Calculated properties

## InNbO4 (space group Pnc2, orthorhombic), (001)-plane biaxial strain: -1.2%
rMS-RPBEl results
atomic volume: 12.4 Å^3/atom
experiment: unstrained InNbO4 (P2/c): volume = 11.96 Å³/atom (diffraction)

## MnFe2 (space group Cmcm, orthorhombic), (100)-plane biaxial strain: -1.2%
r²SCAN results
atomic volume: 9.9 Å^3/atom

## TaNbAgCl12 (space group P1, triclinic)
rVV10 results
atomic volume: 25.3 Å^3/atom

## Ba3Ti2O7 (space group Fmm2, orthorhombic)
r²SCAN results
atomic volume: 14.4 Å^3/atom

## Ta4W4TiRu (space group P-1)
HSE06 results
atomic volume: 16.4 Å^3/atom

## rhombohedral GeTe, +1% [1-100] uniaxial strain
HSE06 results
atomic volume: 27.7 Å^3/atom
experiment: unstrained GeTe (Fm-3m): volume = 27.16 Å³/atom (diffraction)

## ordered AlAs0.4Sb0.6 (space group I-4m2, tetragonal)
MS0 results
atomic volume: 27.0 Å^3/atom

## BaPbPtO3 (space group C2/m)
MACE-MPA-0 (machine-learned potential) results
atomic volume: 17.6 Å^3/atom